Comparing methods with experiment: lattice constant a

Chevrel-phase NdMo6Se8: calculated: PBEsol 9.348 Å | lab: 9.47 Å (rhombohedral, hexagonal axes)
PrNi9In2 (P4/mbm): calculated: PBE 8.279 Å | lab: 8.275 Å (YNi9In2 type)
melilite-type Sr2MnGe2O7: calculated: r2SCAN 8.281 Å; PBE+U 8.391 Å; HSE06 8.296 Å | lab: 8.284 Å (2.5 K, powder neutron diffraction); 8.24 Å (melilite type, ceramic); 8.287 Å (295 K, powder XRD)
TiNi3-type ThPd3 (P63/mmc): calculated: r2SCAN 5.877 Å | lab: 5.856 Å (D0_24 (TiNi3 type), annealed powder, X-ray powder diffraction); 5.858 Å (D0_24 (TiNi3 type), X-ray powder diffraction)
stannite Cu2HgGeTe4 (I-42m): calculated: r2SCAN 6.187 Å; PBEsol 6.133 Å | lab: 6.114 Å (stannite, 300 K); 6.129 Å (tetragonal); 6.11 Å
NaAlGe (P4/nmm): calculated: PBEsol 4.145 Å; PBE0 4.158 Å; HSE06 4.163 Å; PBE 4.191 Å; r2SCAN 4.143 Å; r2SCANh 4.153 Å; vdW-DF3-opt2 4.158 Å; LDA 4.098 Å | lab: 4.163 Å (anti-PbFCl type, single crystal, single-crystal XRD); 4.164 Å (diffraction)
CaBe2As2 (P-3m1): calculated: r2SCAN 3.879 Å; PBEsol 3.851 Å; LDA 3.815 Å | lab: 3.876 Å (Guinier powder X-ray diffraction)
AcCl3 (P63/m): calculated: r2SCAN 7.71 Å | lab: 7.63 Å (Y(OH)3 type); 7.64 Å (hexagonal)
Mn2As (P4/nmm): calculated: r2SCAN 3.796 Å; PBEsol 3.547 Å | lab: 3.78 Å (tetragonal, powder, 298 K, x-ray diffraction); 3.769 Å; 3.77 Å (C38 type)
W2N3 (P63/mmc): calculated: r2SCAN+D3(BJ) 2.888 Å; rVV10 2.934 Å; r2SCAN+rVV10 2.889 Å | lab: 2.89 Å
Zr5Sb3 (P63/mcm): calculated: r2SCAN 8.486 Å | lab: 8.405 Å (hexagonal Mn5Si3-type, powder XRD Rietveld refinement)
HfPtSn (F-43m): calculated: HSEsol 6.291 Å; r2SCAN 6.341 Å; PBE 6.387 Å; revPBE+D3 6.306 Å; optB88-vdW 6.373 Å; LDA 6.262 Å; PBEsol 6.306 Å; HSE06 6.324 Å | lab: 6.31 Å (diffraction)
CaCuBi (P63/mmc): calculated: PBEsol 4.53 Å | lab: 4.559 Å (BeZrSi type)
BaLa2ZnS5 (I4/mcm): calculated: r2SCAN 8.008 Å; PBEsol 7.878 Å | lab: 7.982 Å (tetragonal)
SrNi4Sn2 (I4/mcm): calculated: PBE 7.894 Å; r2SCAN 7.835 Å | lab: 7.892 Å (cell quoted from ICSD entry 418131)
Li2AgSn (F-43m): calculated: r2SCAN 6.534 Å; PBE 6.59 Å; PBEsol 6.481 Å | lab: 6.552 Å (diffraction)